DFT results

[r2SCAN meta-GGA] Ca₅Pd₆Ge₆ (Im3̄m): lattice parameter along the a axis = 8.775 angstrom; vs lab value: a = 8.776 Å (293 K, diffraction)
[r²SCAN ΔSCF on r²SCAN+rVV10 geometries] clean (110) surface of RuAl, F atom (bonded to Al and Ru of the surface) of reacted MoF6 (split into F5Mo (on Al and Ru) and F (on Al and Ru)), coverage 1.00 per nm² (remark: not checked against measurements; other products may be lower): ΔBE(F 1s) vs. F bonded to Mo in MoF₆(g) (adsorbate-free surface work function Φ added) = -4.17 eV, initial-state contribution to the F 1s core-level shift relative to F bonded to Mo in gas-phase MoF₆, with the work function of the adsorbate-free surface added = -1.62 eV, screening term in ΔEB(F 1s) relative to Mo-bound F in MoF₆(g), with the adsorbate-free work function φ added to the Fermi-referenced EB = -2.55 eV